First-principles data

* ordered MoS0.75Te1.25 (Cm, monoclinic), uniaxial strain ∥ [010]: -2.4%: rVV10 V/N 23 Å^3/atom
* NbAlO4 (P2_1, monoclinic): PBEsol V/N 10 Å^3/atom
* WCrGe2Si2 (Amm2), -1% biaxial strain in the (100) plane: MACE-MPA-0 (machine-learned potential) V/N 14 Å^3/atom
* Sn2C3Si3 (Cm, monoclinic), uniaxial strain ∥ [001]: +0.75%: PET-OMat-S (machine-learned potential) V/N 16 Å^3/atom
* Zn3SnO4 (P3m1, trigonal): PBEsol V/N 13 Å^3/atom
* Pt3CoSi4 (Pm, monoclinic): r2SCAN V/N 14 Å^3/atom
* AlNi3 (Fm-3m, cubic), under 12 GPa pressure: LDA V/N 10 Å^3/atom
* Ga2AlAs3 (Cm), -0.5% uniaxial strain along [100]: MACE-MPA-0 (machine-learned potential) V/N 24 Å^3/atom
* ordered CoGe0.25Si0.75 (R3, rhombohedral), uniaxial strain ∥ [11-20]: -1%: PBEsol V/N 11 Å^3/atom
* low cristobalite (SiO2): Tersoff (force field) V/N 15 Å^3/atom; vs experiment: volume 14.11 Å³/atom (10 K, diffraction)
* Cr2Te3 (P-31c, trigonal): PBEsol V/N 24 Å^3/atom; vs experiment: volume 24.27 Å³/atom (diffraction)
* SnSi3CGe3 (Pm, monoclinic), (001) plane strained biaxially by +2%: GFN1-xTB (tight binding) V/N 21 Å^3/atom